SiBr₄ (I-42m) by HSE06+D3 → theoretical minimum direct band gap 5.762 eV
Ti₂ZrHfN₂ (Pm) by r2SCAN meta-GGA → electron-phonon coupling constant λ 0.476, conduction-electron mean free path at 300 K 4.430 nm
Hf₄S₅Te₃ (P3m1) by rVV10 → bulk modulus B 34 GPa
Cd₂BeSeTe₂ (P3m1) by DFT (PBEsol) (remark: without LO-TO splitting) → highest Γ-point phonon frequency 474 1/cm
Ir₂Zr (Cmmm) by MACE-MPA-0 (machine-learned potential) (remark: without LO-TO splitting) → highest Γ-point phonon frequency 220 1/cm
hexagonal diamond Si (P6₃/mmc) by r2SCAN meta-GGA → volume 20 Å^3/atom; vs measured: Si (Fd-3m): volume = 20.02 Å³/atom (diffraction)
Ta4GeSi7 (Pmm2) by DFT (PBEsol) → electronic density of states near the Fermi level (within about 0.4 eV) 0.284 states/eV per atom, VRH shear modulus G 156.6 GPa, modulus of elasticity (Hill average) 367.9 GPa, ν_VRH 0.175, polycrystalline longitudinal elastic wave velocity vl 6.493 km/s, transverse wave speed cT in a polycrystalline solid 4.075 km/s
PtRu (P4/mmm) by vdW-DF-cx (remark: without LO-TO splitting) → highest Γ-point phonon frequency 212 1/cm
B2NP (R3m), +3% biaxial strain in the (10-10) plane by GFN1-xTB (tight binding) → strain energy 25.93 meV per atom, avg. in-plane stress (+ = tension) 14.80 GPa
MnC₂N₂SeS (Cm) by r2SCAN meta-GGA (remark: not the ground state) → CBM effective mass 1.16 m0
SrBaO₄ (Pmmn), 2:2 superlattice by MACE-MPA-0 (machine-learned potential) → ΔEf -2.0 eV per atom
ZnNiPtAl (I-4m2) by HSE12 → electronic density of states near the Fermi level (within about 0.2 eV) 0.193 states/eV per atom, mean Fermi velocity ⟨vF⟩ 11.46 10⁵ m/s
ZnSiPSb (Cc), biaxially strained by +0.75% in the (001) plane by HISS+SOC → theoretical minimum direct band gap 1.551 eV
Ga₂SrH₂ (P-3m1) by HSE06 hybrid DFT → theoretical band gap 0.0 eV
Zn₂In (I4/mmm) by AM05 → volume 17 Å^3/atom
ZrO2 (P42/nmc), at 15 GPa by DFT-LDA → theoretical band gap 4.0 eV; vs measured: ZrO2 (tetragonal, P42/nmc) at ambient pressure: band gap = 5.8 eV
ZnHgCd₂SeS₃ (Pmm2) by Stillinger-Weber (force field) → bulk modulus B 67 GPa
K₂Sb₂STe₂Se (P1) by AM05 → volume 36 Å^3/atom
HfMoSn2S8 (C2/m), +1.5% biaxial strain in the (010) plane by TM → theoretical band gap 0.0 eV
SnGe₂SiSe₈ (P-4) by r2SCAN meta-GGA → min. optical phonon freq. at Γ (imag. as negative) 40.67 1/cm, relative permittivity εr (electronic contribution, averaged over directions) 6.314, zero-frequency electronic refractive index (directional average) 2.513
SnZnPbTe₃ (Imm2) by HSE06 hybrid DFT (remark: doubtful: it includes the strain energy of another functional's geometry) → ΔEf -0.3 eV per atom
Rh₂LaB₂P (I4/mmm) by r2SCAN meta-GGA → electronic density of states near the Fermi level (within about 0.2 eV) 0.087 states/eV per atom
YSeO (Cmce) by DFT (PBEsol) → bulk modulus B 104 GPa
CuNa₅O₄ (C2/m) by r2SCAN meta-GGA → min. optical phonon freq. at Γ (imag. as negative) 126.9 1/cm